Computed values

Q: What does evGW0 from r2SCAN give for SrLi2O2 in P-3m1?
A: The smallest direct gap from eigenvalue self-consistent GW0 is 6.52 eV.

Task: estimate the DD-r2SCANH result for beta-TiLi2O3 in C2/c.
Answer: Eg^dir − Eg (DD-r2SCANH) 0.20 eV

Task: estimate the GGA-PBE result for PbRh6P4 in P-6m2.
Answer: net spin moment 0.00 μ_B/atom

Task: estimate the TASK result for Cs3BrCl2 in P4/mmm.
Answer: calculated smallest vertical gap minus fundamental gap at the TASK level 0.00 eV

Q: What does r2SCAN+rVV10 give for the (20-1) surface of WSiAs in C2/m?
A: The surface energy per unit area is 1.40 J/m2.

Task: estimate the VASP (PBEsol with hybrid band edges) result for SnSe grown in a hydrogen ambient (10^−2 bar, 300 °C, anion share 1) with Na at a doping level of 10^18.5 cm⁻³ and given a post-growth anneal at 250 °C.
Answer: common logarithm of the number of holes per cubic centimeter 18.51, log₁₀(solubility/cm⁻³) 19.42 and chemical-potential supersaturation -0.217 eV

Q: What does r2SCAN+rVV10 give for the (111) surface of Pd3Tl in Pm-3m?
A: The electron work function is 4.79 eV.

Q: What does learned potential, on a structure that it relaxed and DFT didn't give for the (010) facet of Ga3Ir in Cmcm?
A: The E_ads(H) (MLIP relaxation and energy) is -0.39 eV, the E_ads(O) (MLIP relaxation and energy) is -0.24 eV and the hydrogen adsorption energy minus oxygen adsorption energy with structures relaxed and evaluated by a machine-learning potential is -0.14 eV.

Task: estimate the RPBE result for the (111) facet of Ru2ThB2 in Fddd.
Answer: RPBE molecular adsorption energy of N2 -0.59 eV

Task: estimate the r2SCAN+rVV10 result for the (01-12) facet of PdBa3O in R-3c (remark: perhaps lowered by a distortion).
Answer: surface energy per unit area 0.52 J/m2

Task: estimate the r2SCAN+rVV10 result for Sr3SnSe4 in I4132.
Answer: calculated energy band gap 2.28 eV

Task: estimate the HSE result for Th2COF2 in P2/m.
Answer: calculated energy band gap 2.32 eV

Experimentally, TiSi2 (Fddd) has a volume of 14.14 Å³/atom (diffraction).
Task: estimate the r²SCAN result for C54-TiSi2.
Answer: cell volume per atom 14.0 A^3/atom

Task: estimate the r²SCAN result for Tl4CdPt3Cs2 in P63/mmc.
Answer: E_form -0.29 eV per atom

Q: What does r²SCAN give for the (001) facet of PdBaLi in P4/nmm?
A: The electron work function is 2.22 eV.

Q: What does r²SCAN give for the (111) surface of NaLiPtSn in F-43m?
A: The surface energy per unit area is 0.47 J/m2.

Task: estimate the r2SCAN+rVV10 result for Sn2KH in P3m1.
Answer: cell volume per atom 27.8 A^3/atom

Task: estimate the r²SCAN result for ZrPrN2 in R-3m.
Answer: mass density 7.51 g/cc, E_compound − E_competing phases -12 meV per atom and density of states at the Fermi level 0.25 per eV per atom

Q: What does HSE give for PbAg2O2 in C2/c?
A: The calculated Eg (direct) is 2.65 eV.

Q: What does HSE give for ilmenite-type MgNaCl3?
A: The calculated energy band gap is 6.87 eV.

Q: What does our DFT code (PBEsol) give for HfO2: polar orthorhombic HfO2 with 1 C and 1 La added, and 1 Hf and 2 O removed, in charge state +1, structure e2f5f2?
A: The energy relative to the starting structure is -0.07 eV.

Q: What does r²SCAN give for GdAlSi in I41md?
A: The E_form is -0.66 eV per atom.

Task: estimate the r²SCAN result for Sr2CdAs2 in Cmc21.
Answer: mass density 5.01 g/cc, E_compound − E_competing phases -77 meV per atom and cohesive energy 3.23 eV per atom

Q: What does our DFT code (PBEsol) give for Al2O3: α-Al2O3 with 1 C, 1 N and 1 O added, and 2 Al removed, in charge state −1, structure cd7a25?
A: The energy relative to the starting structure is -1.84 eV.